DFT results

Formula  Space group  System  experimental value  Theory  Remark  Result
LaOBr  P4/nmm  at 1.5 GPa  LaOBr (P4/nmm) at ambient pressure: a = 4.159, c = 7.392 Å; LaOBr (PbFCl type, P4/nmm) at ambient pressure: density 6.11 g/cm³ (X-ray density from lattice constants, X-ray diffraction)  DFT (r2SCAN)  -  lattice parameter a 4.142 Å; c-axis lattice parameter 7.379 Å; ρ 6.161 g/cc; average nearest-neighbor distance 2.689 Å; shortest O–neighbor distance in the first coordination shell 2.391 Å; first-shell O bond distance (max.) 2.391 Å
Se2SnTe2Zn2  No. 3  -  -  HISS+SOC  -  electron effective mass 0.22 mₑ
HgSeTeZn  No. 156  -  -  DFT-PBEsol  -  V/N 28 Å^3/atom
SiTi  No. 194  -  -  TM  -  V/N 15 Å^3/atom
AsBiCa2Cs2  No. 99  -  -  DFT-PBEsol  -  c33 28.73 GPa; c44 6.04 GPa; isotropic Poisson ratio (VRH) 0.271; isotropic aggregate VP 2.689 km s⁻¹; vt (polycrystal) 1.508 km s⁻¹; Debye temperature from elastic constants 146.4 K
Cr8Al3C  P422  -  -  AM05  doubtful: it includes the strain energy of another functional's geometry  enthalpy of formation 0.3 eV per atom
Cd2Hg2S3Se  No. 38  -  -  PET-MAD-S 1.6 (machine-learned potential)  -  lowest ω_opt(Γ) (< 0 if imaginary) 19.54 cm-1; orientation-averaged phonon thermal conductivity at room temperature 0.793 W/m-K; isotopically pure lattice thermal conductivity κ_pure at room temperature, averaged over x, y and z 0.798 W/m-K
LiTa2  No. 11  P = 10 GPa  -  hybrid DFT (HSE06)  -  density of states within about 0.2 eV of the Fermi energy 0.660 states/eV per atom
MgTe4Tl2  No. 166  -  -  r2SCAN+D3(BJ)  -  lowest ω_opt(Γ) (< 0 if imaginary) 17.03 cm-1
S5V2  No. 15  -  -  vdW-DF2  -  max. atomic spin moment ms 2.047 μ_B
CMgTi2  No. 160  -  -  hybrid DFT (HSE06)  -  lowest ω_opt(Γ) (< 0 if imaginary) 114.5 cm-1
AgPd2Zn  No. 225  P = 16 GPa  -  DFT-PBEsol  -  V/N 14 Å^3/atom
CdGa4P4Se  R3m  -1% uniaxial strain along [0001]  -  DFT (r2SCAN)  -  computed energy band gap 1.6 eV
AgGaSc2  No. 123  -  -  DFT (r2SCAN)  -  V/N 19 Å^3/atom
Cs2KRhCl6  Fm-3m  -  -  DFT-PBEsol  -  K0 22 GPa
AgZrPd2  P4/mmm  -  -  SevenNet-l3i5 (machine-learned potential)  -  V/N 18 Å^3/atom